Simulation summary

Formula  Symmetry  System  Method  Remark  Result  experimental value
PtRuO4  No. 65  +2.4% biaxial strain in the (001) plane, other dimensions held  PBEsol+DMFT  -  maximum PM-phase persistent d-shell moment 1.449 Bohr magnetons; maximum instantaneous local moment of a d shell 1.948 Bohr magnetons  -
SnGe2O6  No. 46  -  DFT-HSE06  -  computed direct band gap 4.250 eV  -
L12 SnNi3  No. 221  -  DFT (LDA)  -  V/N 12.1 Å³/atom  volume 13.03 Å³/atom (diffraction)
AlGa4BN6  No. 146  -  DFT-r2SCAN  -  electron band mass 0.26 m_e  -
GaPtSc  No. 189  -  vdW-DF-cx  -  computed E_gap 0.00 eV  -
GdLuO4  No. 8  -  SevenNet-0 (machine-learned potential)  -  enthalpy of formation -2.95 eV atom⁻¹  -
GeSi3O8  C2/m  -  DFT-r2SCAN  -  a 8.468 Å; unit-cell edge length b 5.444 Å; lattice parameter c 4.245 Å; D_calc 4.835 g/cc; ⟨dNN⟩ 1.772 Å; β angle of the conventional unit cell 90.44 deg  -
wurtzite CdSe  No. 186  -1% biaxial strain in the (0001) plane  PET-OMat-S (machine-learned potential)  -  strain energy per atom 1.514 meV per atom; average in-plane normal stress (+ tensile, − compressive) -0.813 GPa  -
Nb3TiMo4  P4/mmm  -  DFT-HSE06  -  V/N 16.2 Å³/atom  -
YScAlN3  P3m1  +2% uniaxial strain along [0001], other dimensions held  DFT-PBEsol  -  ⟨dNN⟩ 2.224 Å; shortest N nearest-neighbour distance 2.154 Å; maximum first-shell N–neighbour separation r_max 2.358 Å  -
ScN  P-6m2  -  DFT (LDA)  -  V/N 11.1 Å³/atom  ScN (Fm-3m): volume 10.94 Å³/atom (diffraction)
In5AlP4Sb2  P3m1  +1.5% uniaxial strain along [1-100]  SevenNet-l3i5 (machine-learned potential)  -  V/N 28.7 Å³/atom  -
GaInB2Sb4  No. 38  -  PET-MAD-S 1.6 (machine-learned potential)  without LO-TO splitting  highest phonon wavenumber at q = 0 (without LO–TO splitting) 524 cm⁻¹  -
Cd2BaS3  No. 71  -  DFT-r2SCAN  -  D_calc 5.187 g/cc; ⟨dNN⟩ 2.728 Å; a 4.015 Å; unit-cell edge length b 6.050 Å; lattice parameter c 12.08 Å; Cd-site bond length averaged over the 6 nearest neighbours 2.838 Å  -
Zn2Ge  No. 225  -  DFT (LDA)  -  enthalpy of formation 0.10 eV atom⁻¹  -
Ti5Rh4Pt  No. 123  -  OFR2  -  average DOS within approximately ±0.2 eV of the Fermi level 1.150 states/eV per atom  -
MgBa2B2O6  No. 166  -  DFT (LDA)  -  V/N 11.9 Å³/atom  volume 12.38 Å³/atom (diffraction)
OsSi4P4  No. 1  -  DFT-PBEsol  -  enthalpy of formation -0.37 eV atom⁻¹  -
Y2PtCu  Fm-3m  -  DFT-r2SCAN  -  enthalpy of formation -0.81 eV atom⁻¹  -
PtZrHfS6  No. 156  -  rVV10  -  enthalpy of formation -1.29 eV atom⁻¹  -
LaYAgMg  P4mm  -  DFT-r2SCAN  -  D_calc 5.455 g/cc; ⟨dNN⟩ 3.220 Å; a 3.803 Å; lattice parameter c 7.577 Å; Mg-site bond length averaged over the 13 nearest neighbours 3.493 Å  -
AuFeBa2N  No. 123  -  DFT-r2SCAN  -  magnetic moment per atom 0.51 μ_B/atom  -
GaH3  Immm  -  LAK  -  average DOS within approximately ±0.2 eV of the Fermi level 0.089 states/eV per atom  -
V2SrO6  No. 12  at 6 GPa  DFT-r2SCAN  -  V/N 12.2 Å³/atom  V2SrO6 (Pnma) at ambient pressure: volume 12.49 Å³/atom (diffraction)
AlCu2Pd  No. 216  -  rSCAN  -  computed E_gap 0.00 eV  -
Cd3Zn2Te5  R3m  +3% uniaxial strain along [11-20], other dimensions held  Stillinger-Weber (force field)  -  lowest zone-center optical phonon frequency (negative if imaginary) 28.70 cm⁻¹  -
IrLaGe  No. 194  -  MACE-MPA-0 (machine-learned potential)  -  elastic stiffness c11 138.1 GPa; elastic stiffness c12 139.0 GPa; elastic stiffness c13 56.15 GPa; elastic stiffness c33 85.81 GPa; elastic stiffness c44 25.24 GPa  -
Au2K6IBr3  No. 5  -  HISS  -  computed direct band gap 3.933 eV  -
KTe  No. 55  -  r2SCAN+D3(BJ)  without LO-TO splitting  highest phonon wavenumber at q = 0 (without LO–TO splitting) 160 cm⁻¹  -
Ir3Ca2Si  No. 166  -  DFT-PBEsol  -  lowest zone-center optical phonon frequency (negative if imaginary) 63.85 cm⁻¹; 300 K lattice-scattering resistivity in the basal plane 88.62 micro-ohm cm; e-ph resistivity at 300 K (I ∥ c) 49.24 micro-ohm cm; λep 0.968; electron mean free path at 300 K 2.918 nm  -
VCuAuAgTe4  No. 16  -  OFR2  -  hole effective mass mh* harmonically averaged over directions 0.408 m_e; energy relative to the composition-weighted average of Ag2CuVTe4 and Au2CuVTe4 in their P-42m forms -0.155 meV per atom  -
Cu2ScMg  No. 194  -  PET-OMAD-S (machine-learned potential)  -  G_VRH 37.63 GPa; Hill Young's modulus EH 98.29 GPa; elastic stiffness c11 135.0 GPa; elastic stiffness c12 62.88 GPa; elastic stiffness c13 50.13 GPa; elastic stiffness c33 164.6 GPa  -